Computed values

GLLB-SC run on SiC (Imm2), +3% equibiaxial strain in (001) finished: calculated direct gap Eg,dir = 1.837 eV [experiment: unstrained SiC (3C, F-43m): smallest direct gap 6.0 eV (298 K)]
evGW@r2SCAN run on AgRbCsSb (Ama2), -1.5% equibiaxial strain in (001) finished: calculated direct gap Eg,dir = 2.365 eV
DSH run on Ca3SeC3 (Cmmm), +0.5% uniaxial strain along [010] finished: calculated direct gap Eg,dir = 1.542 eV
HSE06 run on bct Si (I4/mmm) finished: calculated direct gap Eg,dir = 0.984 eV [experiment: Si (diamond, Fd-3m): smallest direct gap 3.4 eV (approximate)]
HSE06 run on TiSiC₂ (P4̄m2) finished: calculated direct gap Eg,dir = 1.639 eV
HSE06+D3(BJ) run on HfSe2 (R-3m), at 0.5 GPa finished: calculated direct gap Eg,dir = 2.194 eV [experiment: HfSe2 (1T, P-3m1) at ambient pressure: smallest direct gap 2.02 eV (reflectivity)]
HSE06 run on In2Ga2AlAs5 (Imm2), on the lattice of In2Ga2AlP5 finished: calculated direct gap Eg,dir = 1.558 eV
r2SCANh run on cubic perovskite BaSiO₃ (Pm3̄m) finished: calculated direct gap Eg,dir = 3.276 eV